Calculated properties

[DFT (r2SCAN)] Mn3Pt in P-4m2: calculated band gap E_g = 0.00 eV [experiment: Mn3Pt (cubic L1_2, Pm-3m): band gap = 0 eV (metallic, no gap)]
[r2SCANh] ilmenite-type calcium metaplumbate: calculated band gap E_g = 2.79 eV
[hybrid DFT (HSE06)] Pt2GaI7 in I4_1: calculated band gap E_g = 1.73 eV
[hybrid DFT (HSE06)] CsTlF2 in C2/c: calculated band gap E_g = 4.62 eV
[DD-r2SCANH with spin-orbit coupling] bismuth(III) chloride (BiCl3) in P2_1/m: calculated band gap E_g = 3.99 eV
[hybrid DFT (HSE06)] KLaO2 in R-3m: calculated band gap E_g = 5.24 eV
[DFT (r2SCAN)] YFeB4 in Pbam: calculated band gap E_g = 0.00 eV
[DFT (r2SCAN)] Co5Ga3 in Immm: calculated band gap E_g = 0.00 eV
[hybrid DFT (HSE06)] Bi2Mn2Se5 in P-3m1: calculated band gap E_g = 0.78 eV
[DFT (r2SCAN)] CsFe3Sb5 in P6/mmm: calculated band gap E_g = 0.00 eV
[DFT (r2SCAN)] Ra2ReTcO6 in Fm-3m: calculated band gap E_g = 0.73 eV
[hybrid DFT (HSE06)] CsRbTeO3 in P-3m1: calculated band gap E_g = 4.65 eV
[r2SCAN+rVV10] BaOs2P2 in I4/mmm: calculated band gap E_g = 0.00 eV
[r2SCAN+rVV10] Cd(NH2)I in Pmm2: calculated band gap E_g = 2.00 eV
[r2SCAN+D4] (C6H8O4)(Br2) in P-1: calculated band gap E_g = 2.55 eV
[DFT-PBE] Na2ZrSe3 in P63/mcm: calculated band gap E_g = 0.41 eV
[DD-r2SCANH with spin-orbit coupling] chalcopyrite magnesium silicon arsenide in I-42d: calculated band gap E_g = 2.00 eV [experiment: band gap = 1.83 eV]
[hybrid DFT (HSE06)] Cs2Rb3NaSe3 in Amm2: calculated band gap E_g = 2.61 eV
[r2SCANh] LuZr2O5F in P3m1: calculated band gap E_g = 5.25 eV
[r2SCAN+rVV10] BaCu6As2 in P4/mmm: calculated band gap E_g = 0.00 eV
[hybrid DFT (HSE06)] Cs2NaGaF6 in C2/m: calculated band gap E_g = 7.76 eV
[DFT (r2SCAN)] GdBiHfO2 in I4mm: calculated band gap E_g = 0.00 eV
[DFT-PBE] KB2H7 in I-4: calculated band gap E_g = 6.15 eV
[an optimally tuned hybrid with spin-orbit coupling] Cs3Au2N3 in C2/m: calculated band gap E_g = 2.47 eV
[DD-r2SCANH with spin-orbit coupling] CsAcF4 in R-3m: calculated band gap E_g = 10.71 eV
[r2SCAN+rVV10] dithallium oxide (Tl2O) in R-3m: calculated band gap E_g = 0.50 eV
[HSE06 with spin-orbit coupling] TlSe-type TlInS2 in I4/mcm: calculated band gap E_g = 1.18 eV [experiment: TlInS2 (monoclinic layered, C2/c): band gap = 2.23 eV (300 K, optical measurements)]
[DFT-PBE] W3Ir7Cu10 in P4/mmm, no spin: calculated band gap E_g = 0.00 eV
[DFT (r2SCAN)] La2Ni2In in P4/mbm: calculated band gap E_g = 0.00 eV [experiment: band gap = 0 eV (a metal, no gap)]
[hybrid DFT (HSE06)] KCr(SeO4)2 in C2/m: calculated band gap E_g = 4.59 eV
[r2SCANh] Li2ZnO2 in P42/nmc: calculated band gap E_g = 4.05 eV
[hybrid DFT (HSE06)] calcium dicarbide (CaC2) in Immm: calculated band gap E_g = 3.78 eV